Calculated properties

Experiment gives BAs (F-43m) a volume of 13.63 Å³/atom (diffraction). According to r2SCAN+rVV10, c-boron monoarsenide has an average volume per atom of 13.6 Å³/atom.

According to HSE06 hybrid DFT, HgBeSe$_{2}$ [I$\bar{4}$2d] has an average volume per atom of 22.3 Å³/atom.

At the r2SCAN meta-GGA level, GaHf$_{2}$SbO$_{8}$ [Immm] shows an average volume per atom of 11.7 Å³/atom.

According to r2SCAN meta-GGA, PrNi2Pd2Al [Cmmm] has an average volume per atom of 16.2 Å³/atom.

At the r2SCAN meta-GGA level, Zr$_{4}$TiSi$_{3}$ [I4/mcm] shows an average volume per atom of 18.6 Å³/atom.

According to r2SCAN meta-GGA, Ir$_{8}$ZnAl$_{7}$ [Pm$\bar{3}$m] has an average volume per atom of 13.4 Å³/atom.

When USiO4 (I41/amd) is measured, the volume is 12.77 Å³/atom (diffraction). According to r2SCAN+U, USiO4 [I41/amd] has an average volume per atom of 12.8 Å³/atom.

At the r2SCAN meta-GGA level, ZrMo$_{8}$O$_{26}$ [P$\bar{1}$] shows an average volume per atom of 14.5 Å³/atom.

According to HSE06 hybrid DFT, AgScSe2 [P-3m1] has an average volume per atom of 21.9 Å³/atom.

According to optB86b-vdW, Mo2SiSe2S4 [P3m1] has an average volume per atom of 18.8 Å³/atom.

Measurements on B2S3 (P21/c) find a volume of 20.04 Å³/atom (diffraction). At the r2SCAN meta-GGA level, B2S3 [Cc] shows an average volume per atom of 14.3 Å³/atom.

Experimentally, ZnGeAs2 (I-42d) has a volume of 22.40 Å³/atom (diffraction). According to HSE06 hybrid DFT, zinc germanium diarsenide [Pna2$_{1}$] has an average volume per atom of 22.8 Å³/atom.

According to r2SCAN meta-GGA, Th$_{2}$Si [I4/m] has an average volume per atom of 27.3 Å³/atom.

According to rev-vdW-DF2, W$_{2}$Si$_{3}$P$_{6}$Se [P3m1] has an average volume per atom of 18.8 Å³/atom.

When Cu2O (Pn-3m) is measured, the volume is 12.97 Å³/atom (diffraction). According to r2SCAN meta-GGA, red copper oxide [Pn$\bar{3}$m] has an average volume per atom of 12.9 Å³/atom.

According to HSE06+D3, GaTeBr [Cmc2$_{1}$] has an average volume per atom of 29.7 Å³/atom.